compound, symmetry, functional, remark, result, observed
orthorhombic CaCoO₃ (calcium cobalt oxide), No. 74, r2SCAN, -, site magnetic moment (max.) 1.94 μB; Js 0.56 T; absolute DOS spin polarization at EF 39 %; energy of the lowest non-ferromagnetic order relative to the ferromagnetic state 27 meV per magnetic atom, -
hexagonal intermetallic PaPtIn, No. 189, r2SCAN, -, site magnetic moment (max.) 0.85 μB; Js 0.18 T; absolute DOS spin polarization at EF 53 %, -
tetragonal NaYbNiH₄ (sodium ytterbium nickel hydride), No. 107, r2SCAN, the magnetic order is undecided, site magnetic moment (max.) 0.27 μB; Js 0.00 T; absolute DOS spin polarization at EF 0.0 %; energy of the lowest non-ferromagnetic order relative to the ferromagnetic state -3 meV per magnetic atom, -
CaCu5-type Ni₅Th, -, r2SCAN, -, site magnetic moment (max.) 0.40 μB; Js 0.19 T; absolute DOS spin polarization at EF 49 %; energy of the lowest non-ferromagnetic order relative to the ferromagnetic state 16 meV per magnetic atom, -
hexagonal intermetallic LaHg₂, No. 191, r2SCAN, -, site magnetic moment (max.) 0.12 μB; Js 0.03 T; absolute DOS spin polarization at EF 22 %; energy of the lowest non-ferromagnetic order relative to the ferromagnetic state 7 meV per magnetic atom, -
tetragonal Ca₂BN₂, No. 139, r2SCAN, -, site magnetic moment (max.) 0.08 μB; Js 0.13 T; absolute DOS spin polarization at EF 20 %, -
BaSmCuFeO5, P4mm, r2SCAN, 4f moments left out, site magnetic moment (max.) 3.55 μB; Js 0.00 T; energy of the lowest non-ferromagnetic order relative to the ferromagnetic state -144 meV per magnetic atom, -
orthorhombic CaN₂ (calcium nitride), No. 71, r2SCAN, -, site magnetic moment (max.) 0.30 μB; Js 0.00 T; absolute DOS spin polarization at EF 0.0 %; energy of the lowest non-ferromagnetic order relative to the ferromagnetic state -47 meV per magnetic atom, -
hexagonal ordered MnSe₀.₅S₀.₅, No. 194, r2SCAN, -, site magnetic moment (max.) 4.29 μB; Js 0.00 T; energy of the lowest non-ferromagnetic order relative to the ferromagnetic state -149 meV per magnetic atom, -
monoclinic FeCsP₂O₇, No. 14, r²SCAN+U, -, site magnetic moment (max.) 4.09 μB; Js 0.00 T; energy of the lowest non-ferromagnetic order relative to the ferromagnetic state -13 meV per magnetic atom, -
Ni3FeO4, C2/m, r²SCAN+U, -, site magnetic moment (max.) 3.37 μB; Js 0.00 T; energy of the lowest non-ferromagnetic order relative to the ferromagnetic state -99 meV per magnetic atom, -
MgCrMoO4, C2, HSE06, -, site magnetic moment (max.) 2.46 μB; Js 0.00 T, -
hexagonal intermetallic BaCdGa, No. 187, r²SCAN+rVV10, -, site magnetic moment (max.) 0.08 μB; Js 0.00 T; absolute DOS spin polarization at EF 0.0 %; energy of the lowest non-ferromagnetic order relative to the ferromagnetic state -6 meV per magnetic atom, -
tetragonal Rb₃IrO₄ (rubidium iridium oxide), No. 139, r2SCAN, the magnetic order is undecided, site magnetic moment (max.) 0.66 μB, -
Ni(OH)2, P-3m1, r2SCAN, -, site magnetic moment (max.) 1.68 μB; Js 0.00 T; energy of the lowest non-ferromagnetic order relative to the ferromagnetic state -2 meV per magnetic atom, "ordered moment = 2 μB (beta, brucite type, powder, for Ni, neutron diffraction)"
tetragonal Ta₂PdGe₂ (tantalum palladium germanide), No. 139, r2SCAN, the magnetic order is undecided, site magnetic moment (max.) 0.10 μB; Js 0.06 T; absolute DOS spin polarization at EF 13 %; energy of the lowest non-ferromagnetic order relative to the ferromagnetic state 1.5 meV per magnetic atom, -
HfTiSi, P4/nmm, r2SCAN, -, site magnetic moment (max.) 0.62 μB; Js 0.00 T; absolute DOS spin polarization at EF 0.0 %; energy of the lowest non-ferromagnetic order relative to the ferromagnetic state -7.6 meV per magnetic atom, -
cubic Ti₃CdN (titanium cadmium nitride), No. 221, r2SCAN, -, site magnetic moment (max.) 0.25 μB; Js 0.00 T; absolute DOS spin polarization at EF 0.0 %; energy of the lowest non-ferromagnetic order relative to the ferromagnetic state -4.9 meV per magnetic atom, -
tetragonal KMnSb (potassium manganese antimonide), No. 129, r²SCAN+rVV10, -, site magnetic moment (max.) 4.25 μB; Js 0.00 T; energy of the lowest non-ferromagnetic order relative to the ferromagnetic state -285 meV per magnetic atom, "ordered moment = 4 μB (for Mn, 11 K, neutron powder diffraction)"
orthorhombic LiCoAs (lithium cobalt arsenide), No. 62, r2SCAN, -, site magnetic moment (max.) 0.75 μB; Js 0.00 T; absolute DOS spin polarization at EF 0.0 %; energy of the lowest non-ferromagnetic order relative to the ferromagnetic state -6 meV per magnetic atom, -
MgAuO2, R-3m, r2SCAN, the magnetic order is undecided, site magnetic moment (max.) 0.12 μB; Js 0.08 T; absolute DOS spin polarization at EF 35 %; energy of the lowest non-ferromagnetic order relative to the ferromagnetic state 1 meV per magnetic atom, -
tetragonal intermetallic Sc₂ZrIn, No. 123, r2SCAN, -, site magnetic moment (max.) 0.83 μB; Js 0.30 T; absolute DOS spin polarization at EF 12 %; energy of the lowest non-ferromagnetic order relative to the ferromagnetic state 16 meV per magnetic atom, -
Ba2TiMoO6, Fm-3m, r2SCAN, -, site magnetic moment (max.) 0.82 μB; Js 0.00 T; absolute DOS spin polarization at EF 0.0 %; energy of the lowest non-ferromagnetic order relative to the ferromagnetic state -79.2 meV per magnetic atom, -
rhombohedral CuRuO₂ (copper ruthenium oxide), No. 166, r2SCAN, the magnetic order is undecided, site magnetic moment (max.) 0.73 μB; Js 0.26 T; absolute DOS spin polarization at EF 100 %; energy of the lowest non-ferromagnetic order relative to the ferromagnetic state 3 meV per magnetic atom, -